Computed values

Al2Hf2O7 (space group C2/m) by BLYP => hole mass (harmonic mean over directions) 1.704 m_e
In3Al3P2Sb3As (space group P1) by HSE => computed smallest direct gap 1.100 eV
Sr5PbTe6 (space group P-31m) by r²SCAN0 => volume 37.4 Å³ per atom
NbPt3 (space group Pm-3m), at the lattice parameters of NbIr3 by PET-OMat-S (machine-learned potential) => shear modulus (Hill average) 94.82 GPa, Young's modulus (Hill average) 257.6 GPa, elastic constant C11 401.2 GPa, elastic constant C12 255.2 GPa, elastic constant C44 112.9 GPa, Poisson's ratio (Hill average) 0.359
orthorhombic HgO, uniaxial strain ∥ [010]: -1.6% by HSE06+D3(BJ) => computed band gap 2.14 eV [measured: unstrained HgO (Pnma): band gap 1.9 eV (powder)]
Mn4CoPtNi4 (space group P4/m) by GGA-PBEsol (remark: not the ground state) => lowest optical phonon at the zone centre (negative if imaginary) 129.1 cm⁻¹
Nb2Ru5Ni (space group Pmmm) by SG4 => density of states within about 0.2 eV of the Fermi level 0.933 states/eV per atom
C6H4F8N2O6 (space group P-1), under an applied pressure of 0.5 GPa by r²SCAN+D3(BJ) => volume 10.1 Å³ per atom [measured: C6H4F8N2O6 (P-1) at ambient pressure: volume 11.69 Å³/atom (293 K, diffraction)]
CdZn5S5Se (space group P3m1) by GGA-PBEsol => lowest optical phonon at the zone centre (negative if imaginary) 29.57 cm⁻¹, mean electronic relative permittivity 6.282, long-wavelength refractive index (mean over directions) 2.506
K2MnS2 (space group Ibam) by r²SCAN => mean electron mass 3.25 electron masses
CdZnSnO4 (space group Pmma) by MACE-MPA-0 (machine-learned potential) => shear modulus (Hill average) 45.71 GPa, Young's modulus (Hill average) 122.6 GPa, Poisson's ratio (Hill average) 0.341, longitudinal speed of sound in a polycrystal 5.442 km/s, transverse speed of sound in a polycrystal 2.675 km/s, elastic Debye temperature 376.6 K
Sr3TiSnO7 (space group I4mm) by GGA-PBEsol => lowest optical phonon at the zone centre (negative if imaginary) -96.56 cm⁻¹, mean electronic relative permittivity 4.666, long-wavelength refractive index (mean over directions) 2.160, birefringence (extraordinary less ordinary index) -0.028
HfNb2Si2C5 (space group R3m) by PET-OMAD-S (machine-learned potential) => lowest optical phonon at the zone centre (negative if imaginary) 47.66 cm⁻¹
B20 MnSi, uniaxial strain ∥ [001]: +1% by GGA-PBEsol => volume 11.3 Å³ per atom [measured: unstrained MnSi (P213): volume 11.84 Å³/atom (diffraction)]
BaAg2SiS3Se (space group P21) by mBEEF => computed band gap 1.41 eV
Ca2CoRh3 (space group R-3m) by r²SCAN => net moment 0.43 μB per atom
MnCoF6 (space group R-3) by r²SCAN => volume 11.5 Å³ per atom
nickeline (NiAs) (space group P63/mmc), +3% biaxial strain in the (10-10) plane, other dimensions held by r²SCAN => density of states within about 0.2 eV of the Fermi level 0.541 states/eV per atom, mean Fermi velocity 5.787 10⁵ m/s, energy relative to the unstrained cell 22.75 meV/atom, mean in-plane stress, positive in tension 8.185 GPa
AgCu5Sn2 (space group Pmm2) by LDA (remark: doubtful: it includes the strain energy of another functional's geometry) => energy of formation 0.02 eV per atom
C10H10Cl2HgN6O2 (space group P-1), under an applied pressure of 6 GPa by vdW-DF-cx => mean electron mass 4.02 electron masses
TaZrTi2O8 (space group P422) by r²SCAN => energy of formation -3.30 eV per atom
Ta3Ge (space group I-4) by GGA-PBEsol => computed band gap 0.00 eV [measured: Ta3Ge (A15 (Cr3Si type), Pm-3n): band gap 0 eV (a metal, no gap)]
Mg4LaIn3 (space group P4/mmm) by MS1 => energy of formation -0.28 eV per atom
Pb6SSe4Te (space group P3m1), ε_biax = +1.2% in the (0001) plane by GGA-PBEsol => volume 29.1 Å³ per atom
Ca3Ag2Ga (space group P4/mmm) by GGA-PBEsol => bulk modulus 42 GPa
Cd3ZnS2Te2 (space group P3m1) by GGA-PBEsol => lattice constant a 4.265 Å, lattice constant c 14.00 Å, density 5.437 g/cm³, mean distance to the nearest neighbour 2.520 Å
ScRhSnAl4 (space group P4/mmm), ε_biax = +0.5% in the (100) plane by GGA-PBEsol => density of states within about 0.2 eV of the Fermi level 0.345 states/eV per atom, energy relative to the unstrained cell 0.630 meV/atom, mean in-plane stress, positive in tension 1.102 GPa
VFe3 (space group Pm-3m) by r²SCAN (remark: doubtful) => volume 12.0 Å³ per atom
C6H2Cl2O4 (space group P21/c) by r²SCAN+D3(BJ) => computed band gap 1.07 eV
Sc2InS (space group R-3m), uniaxial strain ∥ [1-100]: +3% by AM05 => volume 20.6 Å³ per atom
LiNaBi2Se4 (space group P2/m) by GGA-PBEsol => computed band gap 1.01 eV
AgSnGaF6 (space group P3) by DD-RSH-CAM => computed smallest direct gap 7.244 eV